Simulation summary

Sc7InN8 [I4/mmm]; DFT-PBEsol; softest optical mode frequency at q = 0 (negative if unstable) 137.7 cm^-1; average lattice thermal conductivity at room temperature 17.28 W m-1 K-1; phonon thermal conductivity κph in the plane normal to c at room temperature 18.80 W m-1 K-1; c-axis lattice thermal conductivity at room temperature 14.25 W m-1 K-1; mean κ_lat of the monoisotopic crystal at room temperature 17.29 W m-1 K-1
Al2In4AsPSb4 [C2, No. 5], at a pressure of 2 GPa; DFT-PBEsol; softest optical mode frequency at q = 0 (negative if unstable) 32.24 cm^-1
SrHgSi [P63/mmc], +0.8% uniaxial strain along [0001]; DFT-r2SCAN; softest optical mode frequency at q = 0 (negative if unstable) 50.51 cm^-1
Cs2Li4Br5Cl [I-42m], +1.2% shear strain between [100] and [001]; DFT-PBEsol; softest optical mode frequency at q = 0 (negative if unstable) 46.28 cm^-1; mean high-frequency relative permittivity 2.977; zero-frequency electronic refractive index (directional average) 1.725
Pt3Ba [R-3m, No. 166]; DFT-PBEsol; softest optical mode frequency at q = 0 (negative if unstable) 25.59 cm^-1
kesterite CZTS, biaxial ε∥ = -1.2%, (001) plane; DFT-r2SCAN; softest optical mode frequency at q = 0 (negative if unstable) 77.58 cm^-1; average lattice thermal conductivity at room temperature 10.59 W m-1 K-1; phonon thermal conductivity κph in the plane normal to c at room temperature 10.46 W m-1 K-1; c-axis lattice thermal conductivity at room temperature 10.84 W m-1 K-1; mean κ_lat of the monoisotopic crystal at room temperature 10.73 W m-1 K-1; vs experimental value: unstrained Cu2ZnSnS4 (I-4): thermal conductivity = 4.72 W/(m K) (300 K), thermal conductivity = 5.1 W/(m K) (single crystal, 295 K, 3-omega method)
Ti2RhPtPb2 [P-6m2]; PET-OMat-S (machine-learned potential); softest optical mode frequency at q = 0 (negative if unstable) 44.37 cm^-1
α-silver gallium oxide [R-3m, No. 166], shear strain of +3% between the [11-20] and [0001] directions; DFT-PBEsol; softest optical mode frequency at q = 0 (negative if unstable) 83.06 cm^-1